Crystal, Symmetry, System, measured, Method, Remark, Result
orthorhombic perovskite barium titanate, -, "F dopant on an O site (next to 2 Ti), 1 of 18 replaced", undoped BaTiO3 (P4mm): band gap = 3.4 eV (bulk), PBE, -, theoretical largest energy gap near the Fermi level 2.054 eV; theoretical HOMO-LUMO gap 0.000 eV
orthorhombic magnesium silicon nitride, -, "neutral N vacancy (site 2 of 2), periodic cell with 32 atoms", undoped MgSiN2 (Pna21): band gap = 5.6 eV (X-ray emission and absorption), PBEsol, -, theoretical largest energy gap near the Fermi level 2.113 eV; theoretical HOMO-LUMO gap 0.321 eV
cadmium chromium sulfide (CdCr2S4), No. 141, "Ga dopant on a Cd site, 1 of 4 replaced", "undoped CdCr2S4 (spinel, Fd-3m): optical gap = 1.57 eV (absorption edge)", PBEsol+U, "doubtful: the moment doesn't fit the electron count, so bands are partly filled on this k-mesh", theoretical largest energy gap near the Fermi level 0.924 eV; theoretical HOMO-LUMO gap 0.000 eV
GeSi2, No. 8, "neutral interstitial Li atom, periodic cell with 36 atoms", -, PBEsol, -, theoretical largest energy gap near the Fermi level 0.257 eV; theoretical HOMO-LUMO gap 0.000 eV
In2GaAl2N5, No. 160, -, -, HSE06, -, theoretical largest energy gap near the Fermi level 1.874 eV; theoretical HOMO-LUMO gap 1.874 eV
1T-hafnium disulfide, -, "neutral S interstitial, periodic cell with 27 atoms", "undoped HfS2 (1T layered, P-3m1): band gap = 2.0 eV", PBE+rVV10L, -, theoretical largest energy gap near the Fermi level 0.926 eV; theoretical HOMO-LUMO gap 0.926 eV
GeSi13, Cm, "neutral Ge-on-Si antisite (site 3 of 13), 42-atom cell", -, PBE, -, theoretical largest energy gap near the Fermi level 0.602 eV; theoretical HOMO-LUMO gap 0.602 eV
YGaAl6N8, Pm, "neutral Ga-on-Al antisite (site 1 of 6), 32-atom cell", -, GLLB-SC, -, theoretical largest energy gap near the Fermi level 4.585 eV; theoretical HOMO-LUMO gap 4.585 eV
rhombohedral bismuth ferrite, No. 161, "Co dopant on a Fe site, 1 of 6 replaced", -, PBE, doubtful, theoretical largest energy gap near the Fermi level 0.337 eV; theoretical HOMO-LUMO gap 0.000 eV
manganese(II) bromide (MnBr2), -, two-dimensional structure, -, HSE06, -, theoretical largest energy gap near the Fermi level 4.087 eV; theoretical HOMO-LUMO gap 4.087 eV; highest spin moment of any atom 4.572 μB
Cd3ZnSe2Te2, No. 156, "neutral Cd-on-Se antisite defect (next to 1 Cd and 3 Zn), periodic cell with 32 atoms", -, HSE06@PBE, -, theoretical largest energy gap near the Fermi level 0.313 eV; theoretical HOMO-LUMO gap 0.029 eV
BaAuInAs2, No. 156, -, -, HSEsol, -, theoretical largest energy gap near the Fermi level 0.206 eV; theoretical HOMO-LUMO gap 0.206 eV
BaB2S4, Cc, "neutral B vacancy (3-fold site), 28-atom cell", -, HSE06@PBE, -, theoretical largest energy gap near the Fermi level 1.423 eV; theoretical HOMO-LUMO gap 1.287 eV; M_tot per cell 1 μB; highest spin moment of any atom 0.273 μB
GeSiO4, No. 20, "N dopant on an O site (site 1 of 2), with 12.5% nitrogen", -, HSE06@PBE, doubtful, theoretical largest energy gap near the Fermi level 2.929 eV
zinc-blende GaAs, F-43m, "neutral As vacancy, 32-atom cell", "undoped GaAs (zincblende, F-43m): band gap = 1.5 eV", LDA, -, theoretical largest energy gap near the Fermi level 0.406 eV; theoretical HOMO-LUMO gap 0.000 eV
YSc2Ga2N5, No. 166, "neutral N vacancy (next to 3 Ga and 3 Sc), periodic cell with 30 atoms", -, PBEsol, -, theoretical largest energy gap near the Fermi level 0.735 eV; theoretical HOMO-LUMO gap 0.000 eV